Calculated properties

## Ca2HgF6 (Immm)
PBEsol results
remark: without LO-TO splitting
ω_max(Γ): 367 cm^-1

## Heusler MnCo2Si (Fm-3m), +4.5% biaxial strain in the (110) plane
PBEsol results
net spin moment: 1.3 μ_B/atom
expt.: unstrained MnCo2Si (full-Heusler, Fm-3m): saturation moment per atom 1.27 μB (bulk)

## AgNiZn2 (P4/mmm), in the unit cell of RhNiZn2
PBEsol results
remark: without LO-TO splitting
ω_max(Γ): 277 cm^-1

## Cs2CdSe2 (Ibam)
r2SCAN results
formation energy per atom: -1.2 eV/atom

## PbCd2S3 (Imm2)
r2SCAN results
length of lattice vector a: 4.224 Å
length of lattice vector b: 13.29 Å
c lattice constant: 6.069 Å
density: 5.148 g/cm³
mean nearest-neighbour distance: 2.587 Å
S–neighbour distance averaged over the 3 closest atoms: 2.579 Å

## SrSiO3 (Pm-3m)
DD-r2SCANH results
theoretical bandgap: 6.3 eV

## Sr2CaSnTe2Se2 (P2/m), under +1.2% shear between [001] and [010]
BLYP results
theoretical bandgap: 1.8 eV

## Al2Ga2PAsSb2 (Amm2)
PBEsol results
bulk modulus: 63 GPa

## In3BP4 (P-4m2)
PBEsol results
lowest Γ-point phonon frequency excluding acoustic modes (imaginary reported as negative): 47.48 cm^-1
directionally averaged lattice thermal conductivity κ_L at 300 K: 8.059 W m⁻¹ K⁻¹
lattice contribution to the thermal conductivity normal to the c axis at 300 K: 8.608 W m⁻¹ K⁻¹
κ_l,avg (300 K, no isotope scattering): 8.079 W m⁻¹ K⁻¹

## Li2BeSi (F-43m)
GW (G0W0@HSE06) results
theoretical bandgap: 0.9 eV

## LaY2NC2 (P-3m1)
PBEsol results
remark: without LO-TO splitting
ω_max(Γ): 460 cm^-1

## LaPtGe3 (I4mm)
PET-OMat-S (machine-learned potential) results
formation energy per atom: -0.8 eV/atom

## Fr2Cu2TiTe4 (C222)
mBEEF results
remark: doubtful
harmonic average of the effective mass of holes over crystal directions: 1.104 m_e

## Mg2SnPb3As4 (Pm)
MACE-MPA-0 (machine-learned potential) results
transverse sound velocity v_t of the polycrystalline aggregate: 1.478 km s⁻¹
elastic Debye temperature θ_D: 164.7 K

## CuAg (P-3m1)
r2SCAN results
remark: doubtful
average Fermi velocity: 12.15 10⁵ m/s

## Zn2SnSiAs4 (I-42m)
r2SCAN+SOC results
atomic volume: 23 Å3/atom

## TaSiGe (P3_212)
r2SCAN results
formation energy per atom: -0.3 eV/atom

## Cd4PbTe5 (R3m)
MACE-MPA-0+D3(BJ) (machine-learned potential) results
remark: without LO-TO splitting
ω_max(Γ): 159 cm^-1

## YPdRhGe2 (I-4m2)
MS-B86bl results
formation energy per atom: -0.9 eV/atom

## Ta5NbTe6 (P-62m)
r2SCAN results
near-Fermi-level density of states (DOS, window half-width ≈ 0.4 eV): 0.649 states/eV per atom
largest normal-mode wavenumber at the simulation cell's Brillouin-zone center: 217.8 cm^-1
ΔH_mix relative to NbTe (P-6m2) and TaTe (P-6m2): -3.243 meV per atom

## Rb3NaH4Po4 (Imm2)
LDA results
formation energy per atom: -0.5 eV/atom

## Hf2WPd (P4/mmm), +3% uniaxial strain along [110]
LDA+SOC results
near-Fermi-level density of states (DOS, window half-width ≈ 0.2 eV): 0.715 states/eV per atom
average Fermi velocity: 3.739 10⁵ m/s

## Zr4N2AsSb (P-6m2)
SevenNet-l3i5 (machine-learned potential) results
remark: doubtful: it relaxed to a cell whose proportions differ from the given one's by over 8%
arithmetic mean of the Voigt and Reuss shear moduli: 49.04 GPa
VRH Young's modulus: 133.9 GPa
elastic stiffness coefficient c11: 223.1 GPa
elastic stiffness coefficient c12: 123.1 GPa
elastic stiffness coefficient c13: 144.3 GPa
elastic stiffness coefficient c33: 229.7 GPa

## ZrHf3C4 (Pmmm), in the unit cell of ZrNb3C4
PBEsol results
mean nearest-neighbour distance: 2.245 Å
average distance from the Hf site to its 6 nearest neighbors: 2.248 Å

## CsAgBr2 (R-3m), in the unit cell of RbAgBr2
r2SCAN results
remark: without LO-TO splitting
ω_max(Γ): 132 cm^-1

## Te2O3F2 (P-1), +1% biaxial strain in the (001) plane
r2SCAN+D3(BJ) results
atomic volume: 15 Å3/atom

## Bi2SiO5 (Cmc21), -1% biaxial strain in the (100) plane
PBEsol results
atomic volume: 14 Å3/atom

## CsRb3Ni2O4 (Amm2)
r2SCAN results
atomic volume: 24 Å3/atom

## Ag2RhCu (P4mm)
r2SCAN results
near-Fermi-level density of states (DOS, window half-width ≈ 0.2 eV): 0.751 states/eV per atom
average Fermi velocity: 4.001 10⁵ m/s
spin polarisation of the electronic states near the Fermi level: -49.86 %
highest spin magnetic moment among all atomic sites: 0.669 Bohr magnetons
free-carrier plasma energy averaged over all directions: 5.890 eV
unscreened plasma energy in the basal plane: 6.165 eV

## YNbSe4 (C2/c), biaxially strained by +2% in the (010) plane, cell otherwise fixed
PBEsol results
remark: without LO-TO splitting
ω_max(Γ): 265 cm^-1

## WN2 (Fd-3m), +3.6% (001) biaxial strain
PBEsol results
atomic volume: 26 Å3/atom
expt.: unstrained WN2 (R-3m): volume 13.18 Å³/atom (diffraction)

## Mg2Cd3S5 (R-3m), -2% (10-10) biaxial strain
PET-OMAD-S+D3(BJ) (machine-learned potential) results
atomic volume: 18 Å3/atom